{"compound": "rhombohedral ferric sulphate", "method": "r²SCAN+U and HSE06", "electronic part of the relative permittivity (εel)": 3.07, "lattice contribution to the static dielectric constant": 6.12, "n": 1.75, "refractive index anisotropy (Δn)": 0.004, "normal-incidence reflectance below the band gap": 0.075, "optical polarizability [Å³ per formula unit]": 21.5, "experiment": "refractive index 1.775 (powder, at 589 nm)"}
{"compound": "InNb3O9", "space_group": "P2_1", "method": "r2SCAN", "electronic part of the relative permittivity (εel)": 5.41, "lattice contribution to the static dielectric constant": 43.3, "n": 2.33, "refractive index anisotropy (Δn)": 0.052, "normal-incidence reflectance below the band gap": 0.159, "optical polarizability [Å³ per formula unit]": 22.4}
{"compound": "Ba4CaS5", "space_group": "R-3m", "method": "HSE06", "electronic part of the relative permittivity (εel)": 4.36, "n": 2.09, "refractive index anisotropy (Δn)": 0.011, "normal-incidence reflectance below the band gap": 0.124, "optical polarizability [Å³ per formula unit]": 38.5}
{"compound": "BaSr2As4", "space_group": "Fdd2", "method": "r²SCAN and r²SCAN+rVV10", "electronic part of the relative permittivity (εel)": 9.79, "lattice contribution to the static dielectric constant": 6.10, "n": 3.13, "refractive index anisotropy (Δn)": 0.642, "normal-incidence reflectance below the band gap": 0.266, "optical polarizability [Å³ per formula unit]": 37.1}
{"compound": "MnTiSnO6", "space_group": "P4_2nm", "method": "r²SCAN+U and HSE06", "electronic part of the relative permittivity (εel)": 5.87, "lattice contribution to the static dielectric constant": 18.8, "n": 2.42, "refractive index anisotropy (Δn)": 0.160, "normal-incidence reflectance below the band gap": 0.173, "optical polarizability [Å³ per formula unit]": 14.1}
{"compound": "LiGa(NH2)4", "space_group": "P2_1", "method": "r²SCAN and r²SCAN+rVV10", "electronic part of the relative permittivity (εel)": 2.68, "lattice contribution to the static dielectric constant": 1.70, "n": 1.64, "refractive index anisotropy (Δn)": 0.033, "normal-incidence reflectance below the band gap": 0.058, "optical polarizability [Å³ per formula unit]": 10.1}
{"compound": "MgAgAs-type ErPtSb", "method": "r2SCAN", "electronic part of the relative permittivity (εel)": 18.4, "lattice contribution to the static dielectric constant": 1.49, "n": 4.28, "refractive index anisotropy (Δn)": 0.000, "normal-incidence reflectance below the band gap": 0.386, "optical polarizability [Å³ per formula unit]": 14.2}
{"compound": "BaAg2SiTe3Se", "space_group": "P1", "method": "HSE06", "electronic part of the relative permittivity (εel)": 7.46, "n": 2.73, "refractive index anisotropy (Δn)": 0.257, "normal-incidence reflectance below the band gap": 0.215, "optical polarizability [Å³ per formula unit]": 39.2}